According to LAK, Cs4SnPI3 [P-6m2] has a theoretical band gap Eg of 0.00 eV.
According to HSE06@PBE, HfZr2O6 [I4/mmm] has a theoretical band gap Eg of 5.45 eV.
At the SevenNet-l3i5 (machine-learned potential) level, Sb4Al2P3As3 [P3m1] shows a lowest ω_opt(Γ) (< 0 if imaginary) of -28.48 cm-1.
According to PBEsol+D3, CdZn3O4 [P-4m2] has a theoretical band gap Eg of 0.20 eV. As measured, CdZn3O4 (alloy, P63mc) has a band gap of 2.46 eV (film, near-band-edge luminescence).
According to r²SCAN, Li8FeO5F [P63] has a magnetization M of 0.00 μB per atom.
According to PBEsol+SOC, L12 TiPd3 [Pm-3m] (remark: doubtful) has a DOS near EF (about ±0.2 eV) of 0.344 states/eV per atom.
According to GGA-PBE, MnFeNi6 [P4/mmm] (uniaxial [001] strain of +2.4%) has an atomic volume of 11.3 A^3/atom.
According to GGA-PBE, In2GaSc3N6 [Cm] has a direction-averaged hole mass mh (harmonic mean) of 1.084 m₀.
At the HSE level, CdHgSe2 [P-4m2] shows a theoretical direct gap Eg,dir of 0.763 eV.
According to GGA-PBE, CuCoNi2Al4 [Pmmm] (uniaxial [010] strain of +2%) has a DOS near EF (about ±0.2 eV) of 0.463 states/eV per atom.
According to revPBE, CaMnSi [P4/nmm] (+1.5% uniaxial strain along [001], other dimensions held) has a magnetization M of 0.72 μB per atom.
At the GGA-PBEsol level, MgZnGe2O6 [R3] (uniaxial [11-20] strain of -1.6%) shows an atomic volume of 9.8 A^3/atom.
At the SevenNet-0 (machine-learned potential) level, RbLiSO [P3m1] shows an atomic volume of 24.6 A^3/atom.
According to GGA-PBEsol, LaScNb2O8 [I-4] (uniaxial [001] strain of +1.5%) has a mean ε_trans of -0.327 %.
According to r²SCAN, a sheet of GeS2 has an ionization potential of 5.94 eV.
At the GGA-PBEsol level, GeSi2O6 [C222] shows a conduction-band effective mass of 0.59 m₀.